First-principles data

Within AM05, orthorhombic Pd3Mg (Cmmm, No. 65) (remark: doubtful: it includes the strain energy of another functional's geometry) is found to have an energy of formation of -0.42 eV per atom.

Within DFT-PBEsol, orthorhombic bismuth vanadate (Cmmm, No. 65) is found to have an energy of formation of -1.69 eV per atom.

monoclinic Hf3SiSe8 (C2/m, No. 12) was studied in PET-MAD-S 1.6 (machine-learned potential), where its energy of formation equals -1.06 eV per atom.

orthorhombic Ge5Si3 (Pmm2, No. 25) was studied in DFT-PBE (remark: doubtful: it includes the strain energy of another functional's geometry), where its energy of formation equals 0.03 eV per atom.

Sc4Al3N7 (R3m) was studied in MACE-MPA-0 (machine-learned potential), where its energy of formation equals -1.59 eV per atom.

Within DFT-PBEsol, rhombohedral MnCo6O8 (R-3m, No. 166) (remark: doubtful: it includes the strain energy of another functional's geometry) is found to have an energy of formation of -0.88 eV per atom.

tetragonal Ti2CS2 (I4/mmm, No. 139) was studied in DFT-r2SCAN (remark: doubtful: it includes the strain energy of another functional's geometry), where its energy of formation equals -0.93 eV per atom.

Within DFT-PBEsol, monoclinic CrMoGe2S2 (P2/m, No. 10) (remark: not the ground state) is found to have an energy of formation of -0.16 eV per atom.

Within DFT (LDA), Hf3ZrN4 (Pm-3m) (remark: doubtful: it includes the strain energy of another functional's geometry) is found to have an energy of formation of -2.40 eV per atom.

Within DFT-PBE, gamma-tin nitride is found to have an energy of formation of 0.15 eV per atom.

tetragonal PbMgF6 (P4/mmm, No. 123) was studied in PBE+D3(BJ), where its energy of formation equals -2.30 eV per atom.

Within DFT-PBEsol, tetragonal SnTiPb2O6 (I4/m, No. 87) (remark: doubtful: it includes the strain energy of another functional's geometry) is found to have an energy of formation of -1.90 eV per atom.

Within DFT-PBEsol, rhombohedral Al2ScBiO6 (R3, No. 146) is found to have an energy of formation of -2.70 eV per atom.

orthorhombic Ti3NbSi4 (Pmmm, No. 47) was studied in revTPSS (remark: doubtful: it includes the strain energy of another functional's geometry), where its energy of formation equals -0.60 eV per atom.

Sr3Sc3In2C2 (P-4m2) was studied in DFT (LDA), where its energy of formation equals -0.18 eV per atom.

Within SevenNet-0 (machine-learned potential), rhombohedral AgCu3Mg2 (R-3m, No. 166) is found to have an energy of formation of -0.12 eV per atom.

Within PW91, orthorhombic GeSiO4 (Cmmm, No. 65) is found to have an energy of formation of -2.09 eV per atom.

Within vdW-DF-cx, rhombohedral silver indium telluride (R3m, No. 160) is found to have an energy of formation of -0.08 eV per atom. In the lab, AgInTe2 (I-42d) shows a formation enthalpy of -115 kJ/mol, or -0.298 eV per atom (at 298 K, by electromotive force measurements).

orthorhombic barium metaplumbate (initial space group C2/m) was studied in AM05 (remark: doubtful: it includes the strain energy of another functional's geometry), where its energy of formation equals -1.70 eV per atom.

Within vdW-DF-cx, orthorhombic zirconium monosilicide (Cmmm, No. 65) is found to have an energy of formation of -0.65 eV per atom. In experiments on ZrSi (FeB type, Pnma), the formation enthalpy is -37 kcal/mol (298 K).

Within DFT-PBE, rocksalt scandium nitride (Fm-3m, No. 225) is found to have an energy of formation of -1.93 eV per atom. Experimentally, it has a formation enthalpy of -285 kJ/mol (298 K).

Within DFT-PBE, rhombohedral In2CS (R-3m, No. 166) (remark: doubtful: it includes the strain energy of another functional's geometry) is found to have an energy of formation of 0.42 eV per atom.

Within DFT-PBE, Ru2GeSi (P4/mmm) (remark: doubtful: it includes the strain energy of another functional's geometry) is found to have an energy of formation of -0.40 eV per atom.

Within DFT (LDA), hexagonal VMo2NbS8 (P-6m2, No. 187) (remark: doubtful: it includes the strain energy of another functional's geometry) is found to have an energy of formation of -1.30 eV per atom.